Calculated properties

compound & space group & case & functional & remark & net magnetic moment μ [μB per atom] & measured \\
\hline
VN & Fm-3m & on the lattice of NbN & r²SCAN & - & 0.92 & - \\
LaO8SbV2 & I-4m2 & - & r²SCAN & - & 0.00 & - \\
NaCrS2 & R-3m & on the lattice of NaCrSe2 & GGA-PBE & - & 0.75 & - \\
Co5CuPt2 & P3m1 & ε_biax = +1% in the (0001) plane & DFT-LDA & - & 1.08 & - \\
L10 FeNi & - & - & LAK & - & 1.84 & FeNi (alloy, Fm-3m): saturation moment per atom 1.64 μB (magnetic induction) \\
CoPt2Cu2 & R3m & +1.5% uniaxial strain along [11-20] & GGA-PBEsol & - & 0.39 & - \\
CrInO3 & R3c & ε_biax = +2% in the (11-20) plane & DFT-LDA & - & 0.60 & - \\
SrMnO3 & I4/mcm & on the lattice of CaMnO3 & GGA-PBE & - & 0.00 & - \\
Ge4Mn3Ru & R3 & under 4 GPa & GGA-PBE & - & 0.85 & - \\
RhCo & P3m1 & - & r²SCAN & not the ground state & 1.32 & - \\
Cr3FeSi4 & R3 & - & GGA-PBE & - & 0.35 & - \\
CrO6W & P4/mmm & at the lattice parameters of WMoO6 & GGA-PBE & - & 0.00 & - \\